Calculated properties

* CsAlAs2S5 [P1]: DFT (r2SCAN) calculated band gap 2.2 eV
* Pb2MoO4(SO4) [I-4]: r2SCAN+rVV10 magnetic moment 0.0 μB per atom
* Ba2Si (barium silicide) [Pnma], (001)-oriented surface: RPBE adsorption energy of whole N2 in RPBE -0.23 eV
* RbLiHfO3 [C2/c]: DFT (r2SCAN) volume 15 Å³ per atom
* AgMg2InS4 (silver magnesium indium sulfide) [Pmn2_1]: hybrid DFT (HSE06) calculated least direct gap 2.88 eV, calculated band gap with spin-orbit coupling 2.88 eV
* LaRh2Si2 (lanthanum rhodium silicide) [I4/mmm]: DFT (r2SCAN) calculated band gap 0.0 eV
* K-Ni-In-Sn compound K2Ni9In2Sn5 [P-3m1]: r2SCAN+rVV10 mean surface energy of the equilibrium shape 0.45 J/m², share of the equilibrium shape on its main form of face 70 %, flatness of the equilibrium shape 4.44, elongation of the equilibrium shape 1, sphericity of the equilibrium shape 0.65, formation energy of a 5 nm particle -0.073 eV per atom
* Pt2Bi3Br2 (platinum bismuth bromide) [R-3m]: r2SCAN+D4 bulk modulus 33 GPa
* W7Sb8S14 [P3]: hybrid DFT (HSE06) calculated least direct gap 1.21 eV, calculated band gap with spin-orbit coupling 0.89 eV
* PrScS3 (praseodymium scandium sulfide) [Pnma]: r2SCAN+rVV10 formation energy -2.3 eV per atom
* CsCa3O (cesium calcium oxide) [Cmcm]: DFT (r2SCAN) formation energy -1.2 eV per atom
* HfTaOs2 [Fm-3m], (211) surface: r2SCAN+rVV10 work function 4.1 eV
* paraelectric LiNbO3 [R-3c]: DFT (r2SCAN) formation energy -2.8 eV per atom; vs experiment: LiNbO3 (rhombohedral, R3c): formation enthalpy -2.782 eV/atom (powder, 298 K, oxide melt solution calorimetry with thermochemical cycle)
* Ba2SrBeO4 [C2/c]: hybrid DFT (HSE06) calculated band gap 4.3 eV
* LaGdUO6 (lanthanum gadolinium uranium oxide) [C2/m]: DFT (r2SCAN) largest atomic moment 6.85 μB, magnetisation 0.00 T, lead of parallel spins over the best other order -1 meV per magnetic atom
* ErCoSi (erbium cobalt silicide) [P4/nmm]: DFT (r2SCAN) volume 17 Å³ per atom